Ga5AlP4Sb2 (Pmm2), +1.5% biaxial strain in the (001) plane | B1WC | computed smallest direct gap 1.114 eV
Ti6Nb2MoNi3 (Cmmm) | PBEsol (remark: doubtful: it relaxed to a cell whose proportions differ from the given one's by over 8%) | longitudinal speed of sound in a polycrystal 5.724 km/s | transverse speed of sound in a polycrystal 2.709 km/s | elastic Debye temperature 370.7 K
CsVOCl4 (C2) | r2SCAN+D3(BJ)-ATM (remark: doubtful) | mean electron effective mass 3.55 electron masses
Cd5ZnTe6 (P3m1) | PET-OMat-S (machine-learned potential) | mean lattice thermal conductivity at 300 K 3.642 W/(m K) | lattice thermal conductivity across the c axis at 300 K 3.483 W/(m K) | lattice thermal conductivity along the c axis at 300 K 3.958 W/(m K) | mean lattice thermal conductivity at 300 K with a single isotope of each element 3.690 W/(m K)
CdZnSeTe (Pmm2), +3% (001) biaxial strain | PET-MAD-S 1.6 (machine-learned potential) | volume 29 Å³ per atom
Cs3LiBr4 (Pm-3m) | AM05 | computed band gap 3.7 eV
Ag2Ga2SSe3 (C2) | r²SCAN | highest zone-centre vibration of the computed cell 338.1 cm⁻¹
ZrNbRuC (P-6m2) | HSE06 | density of states within about 0.2 eV of the Fermi level 0.482 states/eV per atom
Al5P4Sb (I-4), -4.5% (001) biaxial strain | B1WC | computed smallest direct gap 1.946 eV
WAlS4 (C2/m) | vdW-DF3-opt2 | formation energy -0.8 eV per atom
LuRu2P2 (I4/mmm) | PBEsol | formation energy -1.1 eV per atom
cinnabar (HgS) (P3221) | rev-vdW-DF2 | volume 24 Å³ per atom [expt.: volume = 23.55 Å³/atom (diffraction)]
MgCd4S2Se3 (R3m) | PBEsol | computed smallest direct gap 0.724 eV
BaMgBiF (P4/nmm), -1% (001) biaxial strain | r²SCAN | computed band gap 1.4 eV [expt.: unstrained BaMgBiF (LaOAgS-type (1111) tetragonal, P4/nmm): band gap = 0.9 eV (powder, diffuse reflectance)]
AlGaPBi (Cc) | B3LYP (remark: doubtful: it includes the strain energy of another functional's geometry) | energy of mixing from Al2PBi and Ga2PBi in the I-42d structure 1.850 meV/atom
HgZnSn2Bi4 (I-4) | HSE06 | volume 37 Å³ per atom
In2PAs (Pmn21) | HISS | computed smallest direct gap 1.144 eV
MoAs2 (C2/m) | PBEsol | bulk modulus 156 GPa
Be2Ge2P3Sb (C2) | PBEsol | lowest optical phonon at the zone centre (negative if imaginary) 102.6 cm⁻¹
Li2GeS3 (Cc) | PBEsol (remark: doubtful) | hole mass (harmonic mean over directions) 0.768 m_e
LaLuPS (R3m) | PET-OMAD-S (machine-learned potential) | elastic constant C44 57.79 GPa | Poisson's ratio (Hill average) 0.325 | longitudinal speed of sound in a polycrystal 4.226 km/s | transverse speed of sound in a polycrystal 2.154 km/s | elastic Debye temperature 253.9 K
Ag2AuIn (P4/mmm) | r²SCAN | density of states within about 0.2 eV of the Fermi level 0.277 states/eV per atom | mean Fermi velocity 12.62 10⁵ m/s | Drude plasma energy (mean over directions) 8.537 eV | Drude plasma energy (in the basal plane) 8.796 eV | Drude plasma energy (along c) 7.994 eV | resistivity times mean free path, ρλ (mean over directions) 9.266 10⁻¹⁶ Ω m²
MgZnSiO4 (Imma) | HSE06 | computed smallest direct gap 4.946 eV
Hf2GaP (Cmcm) | r²SCAN | lowest optical phonon at the zone centre (negative if imaginary) 57.86 cm⁻¹
Sr4Sb2O (I4mm) | PBEsol+D3 (remark: doubtful) | lowest optical phonon at the zone centre (negative if imaginary) 44.28 cm⁻¹
NaAgLiSb (P63mc) | r²SCAN | volume 22 Å³ per atom
Ca2FeCo3Si2P2 (C2), (001) in-plane biaxial strain of +2.4%, no out-of-plane cell relaxation | PBEsol | density of states within about 0.2 eV of the Fermi level 0.524 states/eV per atom | energy relative to the unstrained cell 14.21 meV/atom | mean in-plane stress, positive in tension 6.179 GPa
MgYZnGe2 (P3m1) | PBEsol | resistivity times mean free path, ρλ (in the basal plane) 15.14 10⁻¹⁶ Ω m² | resistivity times mean free path, ρλ (along c) 14.82 10⁻¹⁶ Ω m² | Poisson's ratio (Hill average) 0.306 | longitudinal speed of sound in a polycrystal 4.608 km/s | transverse speed of sound in a polycrystal 2.434 km/s | elastic Debye temperature 293.8 K
La2NiCu (Amm2) | HSE06 | lowest optical phonon at the zone centre (negative if imaginary) 65.50 cm⁻¹
Sr2MgCdAl8 (Immm) | r²SCAN | volume 23 Å³ per atom
InAl7N5AsP2 (Pm) | PBEsol | longitudinal speed of sound in a polycrystal 7.262 km/s | transverse speed of sound in a polycrystal 3.885 km/s | elastic Debye temperature 530.5 K
BaSrAuBi (F-43m) | HSE06 | computed smallest direct gap 1.175 eV